Within DFT (r2SCAN), YCu₄Zn₂ [I4/mmm] is found to have a cell parameter a of 6.394 Å and a lattice parameter c of 4.943 Å. Within DFT (r2SCAN), Y₂LuAlO₆ [R3̄] is found to have a cell parameter a of 5.607 Å and a lattice parameter c of 13.34 Å. Within DFT (r2SCAN), Ta₃W₂Mo [Cmmm] is found to have a cell parameter a of 4.569 Å, a lattice constant b of 13.65 Å and a lattice parameter c of 6.439 Å. Within DFT (r2SCAN), an arsenic-on-tin substitution (As_{Sn}) in stannite-type CZTS (1 out of 4) is found to have a cell parameter a of 5.397 Å, a lattice parameter c of 10.81 Å, a mean dopant–neighbour distance over the 4 closest atoms of 2.404 Å and a relative change in mean atomic volume of -0.633 %. KAgCl3 [C2/c] was studied in DFT (r2SCAN), where its cell parameter a equals 15.66 Å, its lattice constant b equals 4.311 Å and its lattice parameter c equals 9.848 Å. Within DFT (PBEsol), a copper-on-iron substitution (Cu_{Fe}) in D019 Fe₃Ga (1 out of 18) is found to have a cell parameter a of 5.093 Å, a lattice parameter c of 4.120 Å, a mean dopant–neighbour distance over the 12 closest atoms of 2.545 Å and a relative change in mean atomic volume of 0.308 %. Within DFT (r2SCAN), CoAgAl₂ [P3̄m1] is found to have a cell parameter a of 2.827 Å, a lattice parameter c of 8.215 Å, a crystallographic density D_x of 6.448 g cm⁻³, a nearest-neighbor distance averaged over all atoms of 2.537 Å and a minimum interatomic distance of 2.447 Å. ordered AlAs₀.₅Sb₀.₅ [P3m1] was studied in hybrid DFT (HSE06), where its cell parameter a equals 4.180 Å, its lattice parameter c equals 13.77 Å, its crystallographic density D_x equals 3.994 g cm⁻³, its nearest-neighbor distance averaged over all atoms equals 2.532 Å and its minimum interatomic distance equals 2.474 Å. A (0001) film of CrAl3 (about 9 Å thick) was studied in DFT (PBEsol), where its cell parameter a equals 5.413 Å, its nearest-neighbor distance averaged over all atoms equals 2.619 Å and its separation of the outermost nuclei along the surface normal equals 7.025 Å. MgZn2S3 [Cmc21] was studied in DFT (r2SCAN), where its cell parameter a equals 11.64 Å, its lattice constant b equals 6.722 Å and its lattice parameter c equals 6.317 Å. Within DFT (r2SCAN), In₅Al₂Sb₇ [P1] is found to have a cell parameter a of 6.442 Å, a lattice constant b of 7.884 Å and a lattice parameter c of 10.18 Å. Within DFT (r2SCAN), InGaAl2N4 [I-42m] is found to have a cell parameter a of 4.564 Å and a lattice parameter c of 9.057 Å. Within hybrid DFT (HSE06), an iron-on-scandium substitution (Fe_{Sc}) in hexagonal delafossite ScCuO₂ (1 out of 8) is found to have a cell parameter a of 3.201 Å, a lattice parameter c of 11.37 Å, a mean dopant–neighbour distance over the 6 closest atoms of 2.061 Å and a relative change in mean atomic volume of -1.283 %. Within DFT (r2SCAN), A15 Cr₃Rh [Pm3̄n] is found to have a cell parameter a of 4.593 Å. In the lab, it shows a = 4.656 Å (A15, annealed at 1200 C). Within DFT (r2SCAN), Ca₂LaNbO₆ [Pc] is found to have a cell parameter a of 5.658 Å, a lattice constant b of 5.903 Å and a lattice parameter c of 9.924 Å. ordered Cd₀.₁₂₅Hg₀.₇₅Zn₀.₁₂₅Se [P4̄2m] was studied in DFT (r2SCAN), where its cell parameter a equals 6.104 Å and its lattice parameter c equals 12.24 Å. Within DFT (r2SCAN), Bi substituting for Sn (6-fold site) in SrSn2Te3 [Pmc21] (1 in 8) is found to have a cell parameter a of 4.356 Å, a lattice constant b of 11.91 Å, a lattice parameter c of 7.949 Å, a mean dopant–neighbour distance over the 6 closest atoms of 3.273 Å and a relative change in mean atomic volume of -0.185 %. Within DFT (r2SCAN), YCuSi [P6₃/mmc] is found to have a cell parameter a of 4.096 Å, a lattice parameter c of 7.686 Å, a crystallographic density D_x of 5.369 g cm⁻³, a nearest-neighbor distance averaged over all atoms of 2.592 Å and a minimum interatomic distance of 2.365 Å. As measured, it has a = 4.147, c = 7.448 Å (diffraction). Within DFT (r2SCAN), a molybdenum-on-vanadium substitution (Mo_{V}) in B-vanadium pentoxide (1 out of 12) is found to have a cell parameter a of 11.93 Å, a lattice constant b of 4.674 Å, a lattice parameter c of 5.340 Å, a mean dopant–neighbour distance over the 3 closest atoms of 1.780 Å and a relative change in mean atomic volume of 1.169 %. Within DFT (r2SCAN), an antimony-on-magnesium substitution (Sb_{Mg}) in güggenite (MgCu₂O₃) (1 out of 8) is found to have a cell parameter a of 4.095 Å, a lattice constant b of 9.469 Å, a lattice parameter c of 3.152 Å, a mean dopant–neighbour distance over the 6 closest atoms of 2.013 Å and a relative change in mean atomic volume of 2.241 %. Within DFT (r2SCAN), Si substituting for Ga (site 1 of 2) in InCu3Ga4O8 [Pmm2] (1 in 8) is found to have a cell parameter a of 2.931 Å, a lattice constant b of 12.16 Å, a lattice parameter c of 5.052 Å, a mean dopant–neighbour distance over the 6 closest atoms of 1.823 Å and a relative change in mean atomic volume of -0.936 %. Within DFT (r2SCAN), Mg₅Pd [P31m] is found to have a cell parameter a of 5.287 Å and a lattice parameter c of 4.816 Å. Within DFT (r2SCAN), Re substituting for W (site 1 of 3) in W3Rh5 [Amm2] (1 in 12) is found to have a cell parameter a of 4.386 Å, a lattice constant b of 5.460 Å, a lattice parameter c of 9.566 Å, a mean dopant–neighbour distance over the 12 closest atoms of 2.715 Å and a relative change in mean atomic volume of -0.224 %. Within DFT (PBEsol), Ca2Zn4Ga3Al [P-4m2] is found to have a cell parameter a of 4.073 Å and a lattice parameter c of 11.09 Å. Within DFT (r2SCAN), CaYPt₂ [Fm3̄m] is found to have a cell parameter a of 6.930 Å. Within DFT (r2SCAN), La4NP2Bi [Cmcm] is found to have a cell parameter a of 4.299 Å, a lattice constant b of 14.68 Å and a lattice parameter c of 14.79 Å. An aluminum-on-cobalt substitution (Al_{Co}) in Zr₂CoNi [P2₁/m] (dopant: Al, 12.5%) was studied in DFT (r2SCAN), where its cell parameter a equals 5.219 Å, its lattice constant b equals 4.060 Å, its lattice parameter c equals 6.502 Å, its mean dopant–neighbour distance over the 9 closest atoms equals 2.760 Å and its relative change in mean atomic volume equals 1.545 %. Ga₂Al₂BAs₅ [R3m] was studied in DFT (r2SCAN), where its cell parameter a equals 3.901 Å and its lattice parameter c equals 47.93 Å. An iodine-on-sulfur substitution (I_{S}) (next to 1 S) in BaPd₂S₄ [P2₁/m] (1 out of 16) was studied in DFT (r2SCAN), where its cell parameter a equals 6.790 Å, its lattice constant b equals 6.882 Å, its lattice parameter c equals 7.245 Å, its mean nearest-neighbor distance d_NN of the dopant site equals 2.890 Å and its relative change in mean atomic volume equals 2.442 %. A bromine-on-selenium substitution (Br_{Se}) in TiNbSe [P4/nmm] (1 out of 8) was studied in r2SCAN+D3(BJ), where its cell parameter a equals 3.345 Å, its lattice parameter c equals 9.883 Å, its mean dopant–neighbour distance over the 5 closest atoms equals 2.712 Å and its relative change in mean atomic volume equals 0.771 %. Sr2H3B5O11 [C2] was studied in hybrid DFT (HSE06), where its cell parameter a equals 10.25 Å, its lattice constant b equals 8.005 Å and its lattice parameter c equals 6.393 Å. Within r2SCAN+D3(BJ), Nb substituting for Ta in HfTaSnSe6 [P3m1] (1 in 4) is found to have a cell parameter a of 3.692 Å, a lattice parameter c of 18.65 Å, a mean dopant–neighbour distance over the 6 closest atoms of 2.648 Å and a relative change in mean atomic volume of 0.016 %.